Cs2PdBr4 (space group P4/mmm, #123) was studied in DFT (PBEsol) (remark: doubtful), where its electron band mass equals 1.01 m_e.
Within DFT (PBEsol), Ba2ZrTiO6 (space group Amm2, #38) is found to have an electron band mass of 0.67 m_e.
B6N5P (space group R3, #146) ((0001) in-plane biaxial strain of -3.6%) was studied in GFN1-xTB (tight binding), where its electron band mass equals 0.73 m_e.
MgZn4S3Se2 (space group R3m) (-2.4% biaxial strain in the (0001) plane, other dimensions held) was studied in vdW-DF-cx, where its electron band mass equals 0.16 m_e.
Within r²SCAN+rVV10, AlGe2TaO6 (space group Fm-3m) is found to have an electron band mass of 0.29 m_e.
Ga6AlInP8 (space group Pm, #6) ([010] axis strained uniaxially by +1.6%) was studied in GLLB-SC, where its electron band mass equals 0.17 m_e.
HgPNI2 (space group Amm2) (at 3 GPa) was studied in DFT-LDA (remark: doubtful: the k-points may have missed a band edge, or a crossing of bands), where its electron band mass equals 0.64 m_e.
Within DFT-LDA, GeSi3O8 (space group C2/m) (+2% uniaxial strain along [001], other dimensions held) is found to have an electron band mass of 0.46 m_e.
chalcopyrite CuAlS2 (space group I-42d, #122) ([100] axis strained uniaxially by +1.5%) was studied in PBE+D3(BJ), where its electron band mass equals 0.20 m_e. Measurements on unstrained CuAlS2 (I-42d) find an electron mass of 0.12 m_e (single crystal, exciton reflectivity analysis).
AlB2N3 (space group R32, #155) was studied in r²SCAN+rVV10, where its electron band mass equals 0.67 m_e.
Bi2O2Se (space group I4/mmm, #139) (4.5 GPa) was studied in DFT (PBE), where its electron band mass equals 0.16 m_e. In the lab, Bi2O2Se (body-centred tetragonal, I4/mmm) at ambient pressure shows an electron mass of 0.14 m_e (single crystal, in the basal plane, 10 K, ARPES).
Within DFT (PBE), Ca2ZrSnO6 (space group I4/m, #87) is found to have an electron band mass of 0.55 m_e.
ScAgBr4 (space group P2/m) (-2.4% uniaxial strain along [001]) was studied in DFT-LDA (remark: doubtful), where its electron band mass equals 1.46 m_e.
Within DFT (PBEsol), BaPbTi2O6 (space group I4mm) (+1.6% biaxial strain in the (001) plane) (remark: doubtful) is found to have an electron band mass of 0.67 m_e.
Within DFT-LDA, wurtzite BN ([1-100] axis strained uniaxially by -2.4%) is found to have an electron band mass of 0.41 m_e.
beta-Si3N4 (space group P63/m) (+0.75% uniaxial strain along [0001]) was studied in PBE+D3, where its electron band mass equals 0.50 m_e. Experiment gives Si3N4 (amorphous) an electron mass of 0.5 m_e (film, approximate value).
Within DFT-LDA, HgZnPI (space group Pmm2, #25) (+2% biaxial strain in (001), no Poisson relaxation) is found to have an electron band mass of 0.15 m_e.
SnWO5 (space group Pm, #6) (sheared by +1.8% between the [100] and [010] axes) was studied in DFT (PBE) (remark: doubtful: the cells may differ in a second way, such as a distortion that only some of them made, so their differences needn't come from the stated change), where its electron band mass equals 0.56 m_e.
AgBiF4 (space group R-3m, #166) was studied in r²SCAN+D3(BJ), where its electron band mass equals 0.76 m_e.
Within SCAN, Al5B2As7 (space group R3m, #160) is found to have an electron band mass of 0.12 m_e.
Within PBE+D3(BJ), WMoSSe3 (space group Pmn2_1, #31) ((010) in-plane biaxial strain of -1%) (remark: doubtful) is found to have an electron band mass of 0.48 m_e.
Within r2SCAN meta-GGA, Ga5AlSb6 (space group P3m1, #156) is found to have an electron band mass of 0.03 m_e.
Within LDA+SOC, Li2ZrTeO6 (space group R3) (+0.8% biaxial strain in the (0001) plane) is found to have an electron band mass of 0.81 m_e.
Within DFT-LDA, Sn3S4Se2 (space group P3m1, #156) is found to have an electron band mass of 0.27 m_e.
Within DFT (PBEsol), TaNO (space group C2/m, #12) ((001) in-plane biaxial strain of +1.6%) is found to have an electron band mass of 1.18 m_e.
Within rev-vdW-DF2, Mo2STe3 (space group Imm2, #44) ((010) in-plane biaxial strain of -0.5%) (remark: doubtful) is found to have an electron band mass of 0.58 m_e.
Within DFT-LDA, cubic perovskite CsCdF3 (space group Pm-3m) (+2% biaxial strain in the (111) plane) is found to have an electron band mass of 0.38 m_e.
4H-GeC (space group P6_3mc, #186) ((0001) in-plane biaxial strain of -1%) was studied in r2SCAN meta-GGA, where its electron band mass equals 0.37 m_e.
Within r2SCAN meta-GGA, Ca2AlAsO6 (space group Fm-3m, #225) (6 GPa) is found to have an electron band mass of 0.37 m_e.
Zn5SSe3Te (space group Imm2, #44) was studied in DFT-LDA, where its electron band mass equals 0.10 m_e.
Ge5SSeTe3 (space group Cm, #8) was studied in DFT (PBE), where its electron band mass equals 0.19 m_e.
Within DFT (PBE), Pb4S2SeTe (space group P2/m, #10) ((001) in-plane biaxial strain of -0.5%) (remark: doubtful: the gap is so narrow that the bands may be inverted) is found to have an electron band mass of 0.14 m_e.